{"formula": "MgYSc4Se8", "sg": "R3m", "case": "neutral Sc monovacancy (4-fold site), pure-element reservoirs, 28-atom supercell", "xc": "LDA", "remark": "doubtful: it includes the strain energy of another functional's geometry", "energy of formation [eV]": 3.0}
{"formula": "BaZnP2O7", "sg": "P-1", "case": "Ga substituting for Zn, 1 in 4", "xc": "optPBE-vdW", "total spin magnetic moment of the cell [Bohr magnetons]": 1, "maximum local spin moment [Bohr magnetons]": 0.436}
{"formula": "A-type promethium oxide", "measured": "a = 3.802, c = 5.954 Å (X-ray diffraction)", "xc": "r²SCAN", "cell length a [Å]": 3.806, "lattice constant c [Å]": 5.975}
{"formula": "MgCd4S2Te3", "sg": "R3m", "case": "Zn-for-Cd substitution (site 3 of 4), doped with 8.33% zinc", "xc": "HSEsol", "computed maximum gap around the Fermi energy [eV]": 0.778, "computed gap between the highest occupied and lowest unoccupied levels [eV]": 0.778}